When SnTi2 (P63/mmc, no. 194) (at a pressure of 10 GPa) is calculated with PET-OMat-S (machine-learned potential), the mean atomic volume is 17.1 Å³/atom. Experiment gives SnTi2 (P63/mmc) at ambient pressure a volume of 17.81 Å³/atom (diffraction).
When Zr3Al3C5 (P63/mmc) is calculated with r2SCAN, the mean atomic volume is 12.2 Å³/atom.
We ran GW (G₀W₀@PBE) on AlB2N2P (Cm, no. 8) and found that its computed bandgap energy is 1.77 eV.
When AgCl2Cu (P4/mmm, no. 123) is calculated with MACE-MPA-0+D3(BJ) (machine-learned potential) (remark: without LO-TO splitting), the ω_max(Γ) is 237 cm-1.
We ran PBE+D3(BJ) on GeN2Zn (R-3m, no. 166) and found that its directional harmonic mean hole mass ⟨1/mh*⟩⁻¹ is 0.643 mₑ.
We ran PBE on Bi2Li3Na3 (P3m1, no. 156) (lattice fixed to that of Na3Li3Sb2) and found that its mean distance to the closest neighbouring atom is 2.945 Å and its average of the 11 shortest interatomic distances from the Bi site is 3.146 Å.
When CuAu-type GaInP2 is calculated with GFN1-xTB (tight binding), the elastic constant C44 is 42.24 GPa, the νH is 0.305, the empirically predicted hardness HV is 4.875 GPa, the polycrystalline longitudinal elastic wave velocity vl is 5.206 km s⁻¹, the transverse acoustic velocity vT in polycrystalline form is 2.755 km s⁻¹ and the elastic Debye temperature θD is 317.6 K.
When HfN5NbTi3 (R3m, no. 160) (+1% (0001) biaxial strain) is calculated with LDA, the D(E) averaged from about 0.2 eV below to about 0.2 eV above EF is 0.425 states/eV per atom.
We ran PBEsol on half-Heusler NiSbSc and found that its computed min. direct gap is 1.266 eV.
When Cu2O (Pn-3m) (+2.4% biaxial strain in the (111) plane) is calculated with GW (G₀W₀@LDA), the computed min. direct gap is 1.294 eV. Experiment gives unstrained Cu2O (cuprite, Pn-3m) a band gap of 2.06 eV.
We ran PBE+D3(BJ) on AlBNP (P-6m2, no. 187) (at a pressure of 2 GPa) and found that its mean atomic volume is 14.0 Å³/atom.
When CdHg4MgO6 (P3m1, no. 156) is calculated with MACE-MPA-0 (machine-learned potential) (remark: without LO-TO splitting), the ω_max(Γ) is 530 cm-1.